Computed values

Q: What does DFT-PBE give for AlGa2InSb4 (Pm, No. 6) (biaxial ε_∥ = +0.8%, (001) plane) (remark: doubtful: the k-mesh, or the interpolation on it, may be too coarse)?
A: The lattice constant c is 8.915 Å, the density is 4.991 g cm⁻³, the average distance from each atom to its closest neighbor is 2.721 Å, the shortest In–neighbor distance in the first coordination shell is 2.843 Å, the distance from In to its farthest first-shell neighbor is 2.860 Å and the strain perpendicular to the (001) plane is -0.578 %.

Q: What does DFT-PBEsol give for Pb5SeTe4 (R-3m, No. 166) (-4.5% uniaxial strain parallel to [11-20]) (remark: doubtful: the gap is so narrow that the bands may be crossed or inverted)?
A: The calculated minimum direct energy gap is 0.430 eV.

Task: estimate the DFT-PBEsol result for B2Cr (P63/mmc, No. 194) (P = 8 GPa).
Answer: unit-cell parameter a 2.868 Å, lattice constant c 12.62 Å, density 5.439 g cm⁻³ and average distance from each atom to its closest neighbor 1.835 Å
In the lab, B2Cr (P6/mmm) at ambient pressure shows a density of 5.15 g/cm³.

Q: What does LAK give for a 2D slab of Te2W?
A: The calculated minimum direct energy gap is 1.100 eV.

Task: estimate the HSE06@PBE result for AsK2Na (P63/mmc, No. 194).
Answer: calculated energy gap 0.82 eV

Q: What does DFT-PBEsol give for Al2InN5Sc2 (I4/mmm, No. 139)?
A: The m_e* is 0.27 m_0.

Q: What does PET-MAD-S 1.6 (machine-learned potential) give for GeSn4SeTe4 (I4mm)?
A: The formation energy is -0.24 eV/atom.

Task: estimate the HSE06+D3(BJ) result for ClOV (Pmmn, No. 59) (biaxial ε_∥ = +1.5%, (001) plane).
Answer: calculated energy gap 2.47 eV
In experiments on unstrained ClOV (orthorhombic layered oxyhalide (FeOCl type), Pmmn), the band gap is 2.0 eV (optical absorption).

Task: estimate the DFT (LDA) result for auricupride (AuCu3).
Answer: cell volume per atom 12.4 Å³/atom
When AuCu3 (Pm-3m) is measured, the volume is 13.08 Å³/atom (diffraction).

Q: What does non-SCC DFTB (tight binding) give for alpha-quartz SiO2 (P3121)?
A: The θ_D from elastic constants is 505.6 K.
Measurements on it find a Debye temperature of 572 K (α, calorimetric, from low-temperature specific heat).

Task: estimate the DFT-PBEsol result for anti-ReO3 Cu3N (-1.2% uniaxial strain parallel to [001]).
Answer: elastic strain energy 2.000 meV/atom

Q: What does GFN1-xTB (tight binding) give for GaN (P-6m2)?
A: The relative energy vs. the wurtzite polymorph is 589.0 meV/atom.

Task: estimate the SevenNet-l3i5 (machine-learned potential) result for monoclinic GaAlO3 (C2/m) (-0.75% biaxial strain in the (001) plane).
Answer: cell volume per atom 10.3 Å³/atom

Q: What does GW (G₀W₀@PBE) give for RbAuSe (Cmcm) (+4.5% biaxial strain in the (001) plane, other dimensions held)?
A: The calculated minimum direct energy gap is 3.229 eV.

Q: What does PBE+U give for Eu2Li2Sn (Fdd2, No. 43)?
A: The unit-cell parameter a is 10.47 Å, the b is 17.00 Å and the lattice constant c is 6.447 Å.

Task: estimate the HSE06@PBE result for MoSSe (P-6m2).
Answer: calculated minimum direct energy gap 1.404 eV

Task: estimate the DFT-PBE result for Pb3Ti2SnO9 (Pm) (-0.8% uniaxial strain along [010]).
Answer: distance from Pb to its farthest first-shell neighbor 2.952 Å and avg. transverse strain ε_T 0.396 %

Q: What does PBE+D3(BJ) give for Mo2SSe3 (P3m1, No. 156) (+3.6% uniaxial strain parallel to [0001])?
A: The avg. transverse strain ε_T is -0.141 %.

Task: estimate the MACE-MPA-0 (machine-learned potential) result for Au6PdPt (P4/mmm, No. 123) (biaxial ε_∥ = -2.4%, (001) plane).
Answer: cell volume per atom 17.2 Å³/atom

Q: What does DFT-PBE give for In (Im-3m) (+1% uniaxial strain along [111])?
A: The cell volume per atom is 27.4 Å³/atom.
Experiment gives unstrained In (I4/mmm) a volume of 26.14 Å³/atom (diffraction).

Task: estimate the PET-MAD-S 1.6 (machine-learned potential) result for Au3In2 (P-3m1, No. 164) (biaxial ε_∥ = -1.2%, (0001) plane).
Answer: cell volume per atom 21.1 Å³/atom

Task: estimate the DFT-PBE result for ScAl3N4 (Pm).
Answer: energy measured from that of the Cm ordering with an unlike-pair fraction of 42% -13.96 meV/atom

Q: What does GW (G₀W₀@PBE) give for AgCl3K2 (P-3m1, No. 164)?
A: The calculated energy gap is 4.89 eV.

Task: estimate the DFT-r2SCAN result for C4Hf3Si2Ti3 (P3m1, No. 156).
Answer: DOS within ~0.4 eV of E_F 0.274 states/eV per atom